Simulation summary

Co (space group P6/mmm)
functional: PET-OMat-S (machine-learned potential)
volume per atom: 11.0 A^3/atom
experiment: Co (Fm-3m): volume 11.13 Å³/atom (diffraction)

LiSr2CuO4 (space group P4/mmm)
functional: HISS
theoretical largest energy gap near the Fermi level: 2.501 eV
theoretical energy of the lowest unoccupied state relative to the highest occupied state: 2.501 eV

AgAu5Pd2 (space group Pbam), neutral vacancy on the palladium sublattice, 32-atom supercell, referenced to the pure elements
functional: DFT (LDA)
remark: doubtful: it includes the strain energy of another functional's geometry
E_form: 1.60 eV

VWNbTaS8 (space group Pmm2)
functional: DFT (LDA)
remark: doubtful
magnetization M: 0.00 Bohr magnetons per atom

Cu2GeO3 (space group Cc)
functional: hybrid DFT (HSE06)
theoretical band gap: 1.69 eV

PtTaSe3Te (space group Cm), isolated sheet, 4L
functional: MS0
near-Fermi-level density of states (DOS, window half-width ≈ 0.2 eV): 0.525 states/eV per atom

HfPt4S4Se6 (space group Cm), sheet, 2 layers
functional: optB88-vdW
remark: doubtful
CBM depth below vacuum: 4.87 eV

TaCa5N4F2 (space group Amm2), neutral vacancy on the nitrogen sublattice (4-fold site), supercell of 36 atoms
functional: r2SCAN+SOC
near-Fermi-level density of states (DOS, window half-width ≈ 0.4 eV): 0.153 states/eV per atom

Ga2AuAg3Ti2 (space group P4mm)
functional: hybrid DFT (HSE06)
near-Fermi-level density of states (DOS, window half-width ≈ 0.4 eV): 0.406 states/eV per atom
near-EF spin polarization: 4.30 %
largest local spin magnetic moment μ_spin: 1.052 Bohr magnetons
TiAu2Ga–TiAg2Ga mixing energy (P4/mmm endmembers as reference): -9.470 meV atom⁻¹

B11 AuTi (space group P4/nmm), substitutional arsenic impurity at the titanium site, on 1 of 16 sublattice sites
functional: r2SCAN+rVV10+SOC
near-Fermi-level density of states (DOS, window half-width ≈ 0.4 eV): 0.534 states/eV per atom

WSi3O8 (space group Immm)
functional: DFT-PBEsol
volume per atom: 8.8 A^3/atom

MgY2S3 (space group I4/mmm), (110) surface, 10.7 Å film
functional: DFT (r2SCAN)
work function φ: 2.29 eV

Bi2SnHg (space group Fm-3m)
functional: DFT (r2SCAN)
unit cell dimension a: 7.724 Å

GaNi2Pt (space group I-4m2), (100)-oriented surface, thickness t = 3.7 Å
functional: hybrid DFT (HSE06)
remark: doubtful: it includes the strain energy of another functional's geometry
E_surf: 1.95 J/m2

InTlF3 (space group I4/mmm), (100)-oriented surface, thickness t = 8.6 Å
functional: HISS
theoretical band gap: 3.89 eV

RhNaS2 (space group R-3m), neutral vacancy on the sulfur sublattice, supercell of 28 atoms
functional: HISS
theoretical largest energy gap near the Fermi level: 1.581 eV
theoretical energy of the lowest unoccupied state relative to the highest occupied state: 1.581 eV

VMg5O6 (space group C2/m), substitutional fluorine impurity at the oxygen site (site 2 of 2), on 1 of 18 sublattice sites
functional: DFT-PBEsol
substitutional energy: 2.40 eV

Cu4As (space group I4/m), (110)-oriented surface, thickness t = 12.3 Å
functional: DFT-PBEsol
mean nearest-neighbour distance: 2.447 Å
film thickness t from the outermost nuclear positions: 11.05 Å
separation of the closest pair of atoms: 2.361 Å

BiGaNi2Hf2 (space group I-42d)
functional: PET-OMat-S (machine-learned potential)
lowest q = 0 optical phonon frequency ν_opt (minus sign if imaginary): 72.86 cm^-1

MgB2C2 (space group Pnnm), neutral B vacancy, 60-atom cell
functional: hybrid DFT (HSE06)
average outward relaxation of the first-neighbor shell around the defect: 0.137 Å
max. displacement of host atoms: 1.595 Å

PdMoHf2 (space group P4/mmm), (110)-oriented surface, thickness t = 7.0 Å
functional: hybrid DFT (HSE06)
theoretical band gap: 0.00 eV

Cu2Ga2Se3Te (space group C2), Al substituting for Ga, 1 in 8
functional: hybrid DFT (HSE06)
theoretical largest energy gap near the Fermi level: 1.410 eV
theoretical energy of the lowest unoccupied state relative to the highest occupied state: 1.410 eV

Mn3Ba2As2O2 (space group I4/mmm), (100)-oriented surface, thickness t = 3.9 Å
functional: r2SCAN+SOC
remark: not the ground state
near-Fermi-level density of states (DOS, window half-width ≈ 0.2 eV): 0.333 states/eV per atom
largest local spin magnetic moment μ_spin: 4.347 Bohr magnetons
highest atom-resolved orbital moment mL in absolute value: 0.017 Bohr magnetons

Ti2HfC2 (space group R-3m), (11-20)-oriented surface, thickness t = 9.4 Å
functional: DFT (r2SCAN)
work function φ: 3.22 eV